DFT results

ordered GaP0.5As0.5 (P3m1) by PET-MAD-S 1.6 (machine-learned potential) -> volume 21.5 Å³ per atom
PdSiW (Pnma) by PET-MAD-S 1.6 (machine-learned potential) (remark: doubtful: it relaxed to a cell whose proportions differ from the given one's by over 8%) -> volume 14.6 Å³ per atom
Si2Zr (Fddd) by PET-OMAD-S (machine-learned potential) -> volume 16.2 Å³ per atom; vs experiment: Si2Zr (Cmcm): volume = 16.79 Å³/atom (diffraction)
CHfN2Zr2 (Immm) by SevenNet-l3i5 (machine-learned potential) -> volume 12.4 Å³ per atom
HfO8TiW2 (Pmmm) by PBE -> volume 11.6 Å³ per atom
BiKO3 (R-3c) by MACE-MPA-0+D3(BJ) (machine-learned potential) -> volume 15.3 Å³ per atom
MoS2Se2W (P-6m2) by rev-vdW-DF2 -> volume 19.2 Å³ per atom
Ga5N2PSbAs (Cm) by optB88-vdW -> volume 18.9 Å³ per atom
AlAsInSb (R3m) by PBE -> volume 29.8 Å³ per atom
Nb4N3 (Fmmm) by LDA -> volume 11.5 Å³ per atom
Al2GaInO6 (Cm) by MACE-MPA-0 (machine-learned potential) -> volume 11.3 Å³ per atom
rhombohedral LiNbO3 (R3c) by r2SCAN -> volume 10.6 Å³ per atom; vs experiment: volume = 10.61 Å³/atom (293 K, diffraction)
3R-MoSe2 by rev-vdW-DF2 -> volume 20.5 Å³ per atom
InSbSe3 (R3m) by PBE+D3(BJ) -> volume 25.7 Å³ per atom
Al4CoRh2Ru (P4mm) by PBEsol -> volume 12.7 Å³ per atom
C4Ti3W (R-3m) by MACE-MPA-0 (machine-learned potential) -> volume 10.2 Å³ per atom
FeNi2Pt (P4/mmm) by PBEsol -> volume 12.0 Å³ per atom
beta-Si3N4 (P63/m) by LDA -> volume 10.3 Å³ per atom; vs experiment: volume = 10.40 Å³/atom (295 K, diffraction)
SrEuTi2O6 (Fm-3m) by SCAN -> volume 11.9 Å³ per atom
OSZn2 (P4/mmm) by PBEsol -> volume 12.9 Å³ per atom
w-AlN by r2SCAN+D4 -> volume 10.3 Å³ per atom; vs experiment: volume = 10.43 Å³/atom (diffraction)
BaHfO6SrTi (F-43m) by PBE -> volume 13.5 Å³ per atom
ordered Si0.75Ge0.25O2 (P3m1) by rigid-ion Morse (force field) -> volume 17.9 Å³ per atom
KNaO6Sb2 (R3) by MACE-MPA-0 (machine-learned potential) -> volume 15.0 Å³ per atom